BiTeCl in P63mc, on the r2SCAN+rVV10 structure / QSGW / calculated VBM–CBM gap: 2.32 eV; vs expt.: band gap = 0.77 eV (an absorption edge that doping may raise slightly, at 5 K, by infrared transmission, on thin flakes)
half-Heusler NiDySb / vdW-DF2 (remark: 4f levels left out) / calculated VBM–CBM gap: 0.26 eV; vs expt.: band gap = 0.13 eV (quoted experiment)
c-BN, on the r2SCAN structure / G0W0@r²SCAN / calculated VBM–CBM gap: 6.60 eV; vs expt.: band gap = 6.1 eV (cubic, single crystal, indirect, absorption onset, reflectance and transmittance)
chalcopyrite ZnGeAs$_{2}$, on the r2SCAN structure / CAM-B3LYP / calculated VBM–CBM gap: 3.18 eV; vs expt.: band gap = 1.15 eV